First-principles data

Calculations on a (11-20) slab of GaBSb2 in P3m1 (4.0 Å film) with PBE+D3 yield a calculated smallest direct gap of 1.033 eV. Calculations on PbSnSSe in R3m with HSE06 yield a calculated smallest direct gap of 0.439 eV. With HSE06, we obtain for a free-standing 2D crystal of CdSiCl6 in R3 (2 layers) a calculated smallest direct gap of 5.151 eV. With HSE03, we obtain for a free-standing 2D crystal of orthorhombic plumbous oxide (2 layers) a calculated smallest direct gap of 3.405 eV. When bulk PbO (P4/nmm) is measured, the smallest direct gap is 2.84 eV (300 K, optical absorption). With rev-vdW-DF2, we obtain for Mo2STe3 in Pmc21 a calculated smallest direct gap of 0.855 eV. Calculations on the (010) surface of NaCdSb in Pnma (4.7 Å film) with LDA yield a calculated smallest direct gap of 0.577 eV. With HSE06, we obtain for a (100) slab of BiSbSe3 in Pnma (17.4 Å film) a calculated smallest direct gap of 1.625 eV. Calculations on diamond cubic elemental silicon with optB88-vdW yield a calculated smallest direct gap of 2.560 eV. As measured, it has a smallest direct gap of 3.4 eV (298 K, at Γ). Calculations on the (11-20) surface of CuPt-ordered GaAlAs2 in R3m (6.0 Å film) with HSE06 yield a calculated smallest direct gap of 1.000 eV. With HSE06@PBE, we obtain for SnSSe in P21/m a calculated smallest direct gap of 1.677 eV. With PBE0@PBE, we obtain for a free-standing 2D crystal of Hf3S4Se2 in Cm (2 layers) a calculated smallest direct gap of 2.454 eV. Calculations on Ta2O5 in Pmmn with HSE06@PBE yield a calculated smallest direct gap of 4.626 eV. Measurements on Ta2O5 (Amm2) find a band gap of 4.0 eV (powder, diffuse reflectance). Calculations on Sb4SeTe5 in C2/m with HSEsol yield a calculated smallest direct gap of 0.180 eV. With WC, we obtain for a free-standing 2D crystal of MgHgI4 in P21/m (2 layers) a calculated smallest direct gap of 1.705 eV. With revPBE+D3(BJ), we obtain for a (10-10) slab of α-gallium mononitride (8.3 Å film) a calculated smallest direct gap of 1.862 eV. As measured, bulk GaN (hexagonal, P63mc) has a band gap of 3.4 eV. Calculations on the (001) surface of diamond-cubic Ge in Fd-3m (7.2 Å film, hydrogen-capped) with HSEsol yield a calculated smallest direct gap of 2.131 eV. Calculations on a (100) slab of YAgTe2 in P-421m (13.8 Å film) with HSE06 yield a calculated smallest direct gap of 1.510 eV. With PBE+D3(BJ), we obtain for a free-standing 2D crystal of CdHfCl6 in R3 (3 layers) a calculated smallest direct gap of 3.698 eV. With PBE+D3, we obtain for a sheet of CdCl2 in R-3m (2 layers) a calculated smallest direct gap of 3.809 eV. When bulk CdCl2 (R-3m) is measured, the band gap is 6.4 eV (single crystal, near-normal-incidence reflectance). Calculations on a (11-20) slab of InGaAsSb in P3m1 (6.4 Å film) with GGA-PBEsol yield a calculated smallest direct gap of 0.813 eV. Calculations on a (11-20) slab of Cd2MgSeTe2 in P3m1 (9.1 Å film) with GGA-PBE yield a calculated smallest direct gap of 1.570 eV. Calculations on a (001) slab of magnesium monoxide (MgO) in Fm-3m (6.4 Å film) with HSE06 yield a calculated smallest direct gap of 4.803 eV. In experiments on bulk MgO (Fm-3m), the band gap is 7.8 eV (direct). With HSE06, we obtain for a (10-10) slab of In5GaN6 in P31m (5.2 Å film) a calculated smallest direct gap of 1.156 eV. Calculations on a (10-10) slab of magnesium monosulfide (MgS) in P63mc (6.9 Å film) with PBE0@PBE yield a calculated smallest direct gap of 4.850 eV. With HSE06@PBE, we obtain for the (11-20) surface of alpha-LiAlO2 in R-3m (5.7 Å film) a calculated smallest direct gap of 5.168 eV. Calculations on a free-standing 2D crystal of InGaS2 in P-3m1 (2 layers) with HSE06@PBE yield a calculated smallest direct gap of 2.387 eV. With HSE06, we obtain for a (11-20)-oriented slab of MgSnAs2 (about 9 Å thick (on the ordered crystal's own axes), with P for the outermost As) a calculated smallest direct gap of 1.164 eV. With WC, we obtain for a free-standing 2D crystal of CdTeMoO6 in P-421m (1 layer) a calculated smallest direct gap of 3.081 eV. In the lab, bulk CdTeMoO6 (tetragonal, P-421m) shows a band gap of 3.59 eV. With HSE06@PBE, we obtain for a (10-10) slab of 6H-zinc monosulfide (7.8 Å film) a calculated smallest direct gap of 1.992 eV. Experiment gives bulk ZnS (6H, P63mc) a band gap of 3.84 eV. With rev-vdW-DF2, we obtain for CdZnSe2 in P3m1 a calculated smallest direct gap of 0.570 eV. Measurements on CdZnSe2 (alloy, F-43m) find a band gap of 2.1 eV (experimental value quoted from Adachi's 2009 compilation). Calculations on a (100) slab of Na5Cl3I2 in C2/m (18.4 Å film) with PW91 yield a calculated smallest direct gap of 3.708 eV. With HSE06@PBE, we obtain for a (010) slab of Al2AsP in Pmc21 (13.6 Å film) a calculated smallest direct gap of 2.299 eV.